First-principles data

Compound  Symmetry  Method  Result  measured
C20H18N2O8  P-1  r2SCAN+rVV10  cell volume per atom 8.9 Å3/atom  volume 9.54 Å³/atom (291 K, diffraction)
Al<sub>3</sub>Cu<sub>2</sub>  P-3m1, trigonal  DFT (r2SCAN)  elastic stiffness constant C<sub>11</sub> 216 GPa; elastic stiffness constant C<sub>12</sub> 88.2 GPa; elastic stiffness constant C<sub>13</sub> 47.4 GPa; elastic stiffness constant C<sub>33</sub> 264 GPa; elastic stiffness constant C<sub>44</sub> 62.1 GPa; elastic stiffness constant C<sub>14</sub> -25.7 GPa  -
PdTi<sub>2</sub>N  Cmcm, orthorhombic  DFT (r2SCAN)  N-site V<sub>zz</sub> 0.55 ×10²¹ V/m²; N-site field-gradient asymmetry parameter 0.08; magnitude of the N quadrupole coupling constant 0.274 MHz; maximum nitrogen nuclear quadrupole resonance (NQR) frequency 0.211 MHz  -
VMgTlCl<sub>6</sub>  C2/c, monoclinic  r2SCAN + spin-orbit coupling  magnetic anisotropy energy density 0.0033 MJ/m³; magnetocrystalline anisotropy energy 0.0049 meV per magnetic atom; spin-only magnetisation 0.10 T  -